According to HSE06, Ir_Mo (site 2 of 2) in alpha-nickel molybdate [No. 12] (1/4 substitution) has a computed widest gap near the Fermi level of 1.601 eV, a computed gap between filled and empty levels of 1.601 eV, a net spin moment of the cell of 8.997 μB and a largest spin moment on one atom of 1.736 μB. Experimentally, undoped NiMoO4 (monoclinic alpha-NiMoO4, C2/m) has a band gap of 2.35 eV (powder, UV-Vis absorption).
At the PBEsol level, intermetallic Mn2Au10AlIn [No. 139] shows a computed band gap of 0.00 eV.
According to r²SCAN+rVV10, Cd_In in barium indium chromium fluoride BaInCrF6 [No. 156] (1/6 substitution) has a net spin moment of the cell of 19 μB and a largest spin moment on one atom of 2.542 μB.
According to PET-OMAD-S+D3(BJ) (machine-learned potential), the lithium strontium arsenide Li4SrAs2 [No. 166] has an elastic constant C44 of 29.27 GPa, a Poisson's ratio (Hill average) of 0.163, a longitudinal speed of sound in a polycrystal of 5.098 km/s, a transverse speed of sound in a polycrystal of 3.235 km/s and an elastic Debye temperature of 407.8 K.
According to HSE06, Ni_Cu in stannite-type Cu2HgSnS4 (1/8 substitution) (remark: doubtful: it includes the strain energy of another functional's geometry) has a substitution energy of 0.11 eV.
According to PET-OMat-S (machine-learned potential), Sb substituting for Ge in Zr4Ni7Ge6 [Im-3m] (1 in 12) has a substitution energy of 0.61 eV.
At the r²SCAN+D3(BJ)+SOC level, the (10-10) surface of intermetallic La3ZnIn2 [No. 164] (d_slab = 9.4 Å) (remark: doubtful: it includes the strain energy of another functional's geometry) shows a surface energy of 1.00 J/m².
According to PBEsol, Ag_Zn in a sheet of ZnPS3 (1/6 substitution) has a work function of 5.85 eV.
According to PBEsol, neutral Ga_i in calcium palladium gallium germanide CaPd2GaGe [No. 129] (30-atom supercell, referenced to the pure elements) has a formation energy of 1.50 eV.
At the HSE06 level, Zr substituting for Nb in TaNbMoP3 [Amm2] (1 in 5) shows a substitution energy of -0.30 eV.
According to HSE06, intermetallic CaYRh2 [No. 123] has a density of states within about 0.4 eV of the Fermi level of 0.301 states/eV per atom.
According to LDA, Sn5Se7 [C2/m] (remark: doubtful) has a density of states within about 0.4 eV of the Fermi level of 0.304 states/eV per atom.
According to PBEsol, intermetallic MgLa2Co2 [No. 71] has a density of states within about 0.2 eV of the Fermi level of 0.795 states/eV per atom.
According to r2SCAN, the (100) surface of KNaSmTaO5 [No. 129] (d_slab = 5.7 Å) has an ionization energy of 4.18 eV.
At the rMS-RPBEl level, the (100) surface of intermetallic Mg4RhCu [No. 97] (d_slab = 12.6 Å) (remark: doubtful: it includes the strain energy of another functional's geometry) shows a surface energy of 1.33 J/m².
According to PBEsol, a (001)-oriented film of intermetallic Mg4Y3Cu2 (ca. 8 Å thick, in the ordered crystal's own setting, outermost Y sites occupied by Sc) (remark: doubtful) has a density of states within about 0.2 eV of the Fermi level of 0.865 states/eV per atom.
According to OFR2, the (001) surface of RhAsTe [No. 198] (d_slab = 12.3 Å) (remark: doubtful: it includes the strain energy of another functional's geometry) has a surface energy of 1.02 J/m².
According to DSH, a neutral Se vacancy (site 1 of 2) in MgCd5Se2Te4 [P3m1] (36-atom cell) has a computed widest gap near the Fermi level of 1.783 eV and a computed gap between filled and empty levels of 1.783 eV.
According to SG4, the (001) surface of intermetallic Pd8AuSn2 [No. 71] (d_slab = 17.9 Å) (remark: doubtful: it includes the strain energy of another functional's geometry) has a surface energy of 1.69 J/m².
At the r2SCAN level, Sn6Si3Ge [R3m] shows a formation energy of 0.12 eV per atom.
According to r²SCAN+SOC, the (010) surface of Zr6IrCu5 [Cmmm] (6.8 Å film) has a computed band gap of 0.00 eV.
According to PBEsol, a (100) film of Fe2Pd8Ag (about 13 Å thick (on the ordered crystal's own axes)) has a density of states within about 0.2 eV of the Fermi level of 0.784 states/eV per atom, a spin polarisation near the Fermi level of -38.26 % and a largest spin moment on one atom of 3.405 μB.
According to PBEsol, Pb6SSeTe4 [No. 1] has a lattice constant a of 4.455 Å, a lattice constant b of 8.904 Å and a lattice constant c of 9.952 Å.
At the HISS level, the (100) surface of calcium aluminum fluoride Ca2AlF8 [No. 12] (d_slab = 4.4 Å) shows a work function of 8.22 eV.